{"compound": "orthorhombic YScAl₂N₄", "space_group": "No. 25", "system": "-1% biaxial strain in the (001) plane", "method": "SevenNet-l3i5 (machine-learned potential)", "volume per atom [Å³ per atom]": 11}
{"compound": "orthorhombic Mg₂Zn₂SeTe₃", "space_group": "No. 25", "system": "+3.6% shear strain between [001] and [010]", "method": "PET-MAD-S 1.6 (machine-learned potential)", "E_strained − E_unstrained [meV per atom]": 3.044, "shear stress [GPa]": 0.896}
{"compound": "SnSiO4", "space_group": "Pmn21", "system": "-0.75% biaxial strain in the (100) plane", "method": "DFT (PBEsol)", "volume per atom [Å³ per atom]": 10}
{"compound": "GaAlO3", "space_group": "R3c", "system": "-3% uniaxial strain along [0001], other dimensions held", "method": "DFT (PBE)", "lowest Γ-point phonon frequency excluding acoustic modes (imaginary reported as negative) [1/cm]": 189.8}
{"compound": "alpha-AgF2", "space_group": "Pbca", "system": "-3% uniaxial strain along [100]", "method": "DFT (LDA)", "volume per atom [Å³ per atom]": 13, "experiment": "unstrained AgF2 (Pbca): volume = 13.59 Å³/atom (diffraction)"}
{"compound": "orthorhombic FeB", "space_group": "No. 62", "system": "-2% biaxial strain in the (010) plane", "method": "DFT (PBEsol)", "length of lattice vector a [Å]": 5.213, "b lattice parameter [Å]": 3.019, "c [Å]": 3.879, "volumetric mass density [g/cm3]": 7.251, "nearest-neighbor distance averaged over all atoms [Å]": 1.948, "shortest Fe nearest-neighbour distance [Å]": 2.074, "experiment": "FeB (Pnma): a = 5.501, b = 2.948, c = 4.06 Å (powder X-ray diffraction, on the paper's own axes); unstrained FeB (Pnma): density = 6.75 g/cm³"}
{"compound": "HfWO5", "space_group": "Pc", "system": "+4.5% shear strain between [010] and [100]", "method": "DFT (PBE)", "E_strained − E_unstrained [meV per atom]": 4.166, "shear stress [GPa]": 2.082}
{"compound": "tetragonal KCdSb", "space_group": "No. 129", "system": "+1.5% uniaxial strain along [110]", "method": "DFT (r2SCAN)", "mean lateral strain ε_lat [%]": -0.416}
{"compound": "monoclinic HfNb₂TiSi₈", "space_group": "No. 8", "method": "SevenNet-0 (machine-learned potential)", "lowest Γ-point phonon frequency excluding acoustic modes (imaginary reported as negative) [1/cm]": 89.35}
{"compound": "tetragonal Pb₂ZrTiO₆", "space_group": "No. 123", "method": "SevenNet-0 (machine-learned potential)", "B0 [GPa]": 164, "experiment": "PbZr0.5Ti0.5O3 (alloy): bulk modulus = 76 GPa (ceramic, sample possibly porous)"}
{"compound": "rhombohedral Au₄C₂Ge", "space_group": "No. 160", "system": "at 3 GPa", "method": "DFT (r2SCAN)", "remark": "doubtful", "electronic density of states at the Fermi level N(EF) [states/eV per atom]": 0.446}
{"compound": "rhombohedral Fe₂S₃", "space_group": "No. 167", "system": "+1.5% uniaxial strain along [0001]", "method": "DFT (PBE)", "volume per atom [Å³ per atom]": 14}
{"compound": "monoclinic LiCoF₄", "space_group": "No. 14", "system": "+2% uniaxial strain along [010]", "method": "mBJ", "net spin moment [μB per atom]": 0.0}
{"compound": "tetragonal CaBeTiPb₂", "space_group": "No. 129", "method": "DFT (PBE)", "remark": "doubtful", "DOS near EF (about ±0.2 eV) [states/eV per atom]": 0.541}
{"compound": "SrMgF4", "space_group": "R-3m", "method": "DFT (PBE)", "lowest Γ-point phonon frequency excluding acoustic modes (imaginary reported as negative) [1/cm]": -115.2}
{"compound": "orthorhombic BaScMnO₄", "space_group": "No. 62", "method": "PBE+U", "calculated gap between occupied and unoccupied bands at the sampled k-points (may overestimate the band gap, reported as 0 below 0.1 eV) [eV]": 1.51}
{"compound": "tetragonal HfZr₃C₄", "space_group": "No. 123", "system": "-0.5% biaxial strain in the (001) plane", "method": "DFT (PBEsol)", "DOS near EF (about ±0.2 eV) [states/eV per atom]": 0.144, "E_strained − E_unstrained [meV per atom]": 1.162, "average in-plane stress (tensile positive) [GPa]": -2.931}
{"compound": "orthorhombic GeSi₃", "space_group": "No. 31", "system": "+1.5% biaxial strain in the (001) plane", "method": "Tersoff (force field)", "remark": "without LO-TO splitting", "highest phonon wavenumber at q = 0 (without LO–TO splitting) [1/cm]": 515, "experiment": "Si0.75Ge0.25 (diamond-type random alloy, Fd-3m): highest zone-centre phonon = 502 cm⁻¹ (film, 300 K, Raman scattering)"}
{"compound": "tetragonal GdErV₂O₈", "space_group": "No. 119", "system": "+1.2% shear strain between [110] and [001]", "method": "DFT (PBE)", "nearest-neighbor distance averaged over all atoms [Å]": 1.822, "shortest O nearest-neighbour distance [Å]": 1.716, "longest O bond length in the first coordination shell [Å]": 1.722}
{"compound": "PbZnSSe", "space_group": "P4/mmm", "method": "MACE-MPA-0 (machine-learned potential)", "volume per atom [Å³ per atom]": 24}
{"compound": "monoclinic BiSbS₃", "space_group": "No. 5", "system": "+2.4% biaxial strain in the (100) plane", "method": "hybrid DFT (HSE06)", "calculated minimum direct band gap [eV]": 2.174}
{"compound": "tetragonal In₂Al₅As₇", "space_group": "No. 119", "system": "+3% biaxial strain in the (110) plane, other dimensions held", "method": "DFT (PBEsol)", "effective mass of electrons [m₀]": 0.05}
{"compound": "In2AlAs3", "space_group": "I-4m2", "method": "DFT (PBEsol)", "volume per atom [Å³ per atom]": 26}
{"compound": "tetragonal PbCdF₄", "space_group": "No. 123", "system": "-1.5% uniaxial strain along [110]", "method": "DFT (PBE)", "effective mass of electrons [m₀]": 0.49}